{"compound": "Ca2SnSe2S", "space_group": "No. 44", "method": "PBEsol", "volume per atom [Å³/atom]": 25.0}
{"compound": "Cu2InO4", "space_group": "No. 88", "method": "HSE06", "formation energy from the elements [eV per atom]": -0.84}
{"compound": "MoTi3C2Si2", "space_group": "No. 25", "method": "PBEsol", "bulk elastic modulus [GPa]": 169}
{"compound": "KP3", "space_group": "I4/mcm", "system": "on the lattice of RbP3", "method": "PBEsol", "minimum optical phonon frequency ω_min at the Γ point (imaginary modes negative) [cm⁻¹]": 28.38}
{"compound": "Mo4IrPt3", "space_group": "Amm2", "method": "PET-OMat-S (machine-learned potential)", "remark": "without LO-TO splitting", "ω_max(Γ) [cm⁻¹]": 240}
{"compound": "Sc2CS", "space_group": "No. 160", "system": "ε_biax = -1% in the (0001) plane", "method": "r²SCAN", "lattice parameter along the a axis [Å]": 3.396, "lattice parameter c [Å]": 18.29, "volumetric mass density [g/cc]": 3.655, "mean nearest-neighbor separation [Å]": 2.400, "d_min(Sc–first shell) [Å]": 2.308, "longest Sc–X distance (X = first-shell neighbor) [Å]": 2.336}
{"compound": "Cd3HgSe3Te", "space_group": "No. 8", "method": "LDA", "volume per atom [Å³/atom]": 28.4}
{"compound": "TlLiCd3O4", "space_group": "No. 8", "method": "PBEsol", "computed energy band gap [eV]": 1.23}
{"compound": "Ga2AlN2P", "space_group": "No. 44", "system": "ε_biax = +0.8% in the (001) plane", "method": "r²SCAN", "volume per atom [Å³/atom]": 13.8}
{"compound": "SrCu2Te2", "space_group": "No. 139", "method": "PBEsol+D3", "volume per atom [Å³/atom]": 23.2}
{"compound": "PtPbF6", "space_group": "R-3", "system": "on the lattice of NiPbF6", "method": "PBEsol", "mean nearest-neighbor separation [Å]": 1.993, "mean Pt-site bond distance (CN = 6) [Å]": 1.930}
{"compound": "Cu2MgGeTe4", "space_group": "No. 121", "method": "r²SCAN", "volumetric mass density [g/cc]": 5.359, "mean nearest-neighbor separation [Å]": 2.611, "lattice parameter along the a axis [Å]": 6.167, "lattice parameter c [Å]": 11.97, "mean Mg-site bond distance (CN = 4) [Å]": 2.807}
{"compound": "V2Al3", "space_group": "No. 83", "system": "in the Ti2Al3 lattice", "method": "PBEsol", "300 K lattice-scattering resistivity in the basal plane [μΩ-cm]": 71.99, "e-ph resistivity at 300 K (I ∥ c) [μΩ-cm]": 52.57, "electron-phonon mass enhancement parameter λ": 0.528, "electronic MFP λ_e (T = 300 K) [nm]": 2.481}
{"compound": "Ti3Ag", "space_group": "No. 194", "method": "PBEsol+SOC", "density of states N(E) averaged over approximately E_F ± 0.4 eV [states/eV per atom]": 1.573}
{"compound": "KLi4CuO2Se", "space_group": "No. 123", "method": "PBEsol", "remark": "without LO-TO splitting", "ω_max(Γ) [cm⁻¹]": 674}
{"compound": "Pt7Ni2", "space_group": "No. 162", "system": "ε_biax = +1.6% in the (11-20) plane", "method": "PBEsol", "minimum optical phonon frequency ω_min at the Γ point (imaginary modes negative) [cm⁻¹]": 60.95}
{"compound": "Cu2ZnSnS4", "space_group": "I-42m", "method": "PBEsol", "remark": "doubtful: differences from other cells or methods may come from unequal k-meshes, smearings or other settings", "lattice thermal conductivity (κ_xx + κ_yy + κ_zz)/3 at 300 K [W/(m·K)]": 13.27, "300 K lattice thermal conductivity (LTC) transverse to the c axis [W/(m·K)]": 13.75, "lattice thermal conductivity in the c direction at 300 K [W/(m·K)]": 12.30, "isotropic average of the lattice thermal conductivity tensor at 300 K in the absence of isotopic disorder [W/(m·K)]": 13.56, "experiment": "thermal conductivity 3 W/(m K) (300 K, measured total conductivity of a poor electrical conductor)"}
{"compound": "Ce3GaN", "space_group": "Pm-3m", "method": "HISS", "computed energy band gap [eV]": 0.00}
{"compound": "PbSn3Te3Se", "space_group": "No. 38", "method": "HSE06", "computed energy band gap [eV]": 0.16}
{"compound": "LaCoGe", "space_group": "No. 129", "method": "PET-OMat-S (machine-learned potential)", "remark": "doubtful: it relaxed to a cell whose proportions differ from the given one's by over 8%", "volume per atom [Å³/atom]": 21.0, "experiment": "volume 20.60 Å³/atom (diffraction)"}
{"compound": "Ag4Cl3Br", "space_group": "No. 121", "system": "ε_[001] = -0.75%, uniaxial", "method": "r²SCAN", "avg. transverse strain ε_T [%]": 0.357}
{"compound": "AuCl", "space_group": "I41/amd", "system": "+1.5% biaxial strain in the (001) plane", "method": "r²SCAN", "lattice parameter along the a axis [Å]": 7.013, "lattice parameter c [Å]": 8.523, "volumetric mass density [g/cc]": 7.366, "strain along the (001) plane normal [%]": -1.175, "experiment": "unstrained AuCl (I41/amd): a = 6.734, c = 8.674 Å (single crystal), density 7.8 g/cm³ (293 K, pycnometry)"}
{"compound": "NaCl2F", "space_group": "No. 123", "method": "HSE06", "computed energy band gap [eV]": 3.02}
{"compound": "Rb2PdF5", "space_group": "No. 123", "method": "PBEsol", "single-crystal elastic constant C33 [GPa]": 114.1, "single-crystal elastic constant C44 [GPa]": 6.28, "Hill-averaged Poisson ratio": 0.290, "longitudinal wave speed c_L in a polycrystal [km s⁻¹]": 3.073, "shear sound speed (polycrystalline) [km s⁻¹]": 1.671, "Debye temperature (elastic) [K]": 207.1}
{"compound": "Cu2InBTe4", "space_group": "No. 82", "method": "PET-MAD-S 1.6 (machine-learned potential)", "formation energy from the elements [eV per atom]": -0.12}
{"compound": "chalcopyrite copper gallium selenide", "space_group": "No. 122", "method": "HISS", "remark": "without LO-TO splitting", "ω_max(Γ) [cm⁻¹]": 257, "experiment": "highest zone-centre phonon 273 cm⁻¹ (chalcopyrite, single crystal, E mode, Raman)"}
{"compound": "MgAg2SiSSe3", "space_group": "No. 8", "method": "PBEsol", "minimum optical phonon frequency ω_min at the Γ point (imaginary modes negative) [cm⁻¹]": 36.24}
{"compound": "In4Bi2SbSe", "space_group": "No. 121", "method": "r²SCAN", "volume per atom [Å³/atom]": 36.7}
{"compound": "In7As2Bi5", "space_group": "No. 160", "method": "r²SCAN", "density of states N(E) averaged over approximately E_F ± 0.4 eV [states/eV per atom]": 0.098}
{"compound": "Tl2Pb2S3", "space_group": "C2/m", "system": "+2% biaxial strain in the (001) plane", "method": "rVV10", "computed minimum direct band gap [eV]": 0.842}
{"compound": "NaAgS", "space_group": "No. 67", "method": "MACE-MPA-0 (machine-learned potential)", "G_VRH [GPa]": 8.43, "Young's modulus E in the Hill approximation [GPa]": 23.07, "Hill-averaged Poisson ratio": 0.368, "longitudinal wave speed c_L in a polycrystal [km s⁻¹]": 3.344, "shear sound speed (polycrystalline) [km s⁻¹]": 1.529, "Debye temperature (elastic) [K]": 175.5}
{"compound": "Cs2PbSe2O8", "space_group": "No. 166", "method": "PBEsol", "Debye temperature (elastic) [K]": 202.3}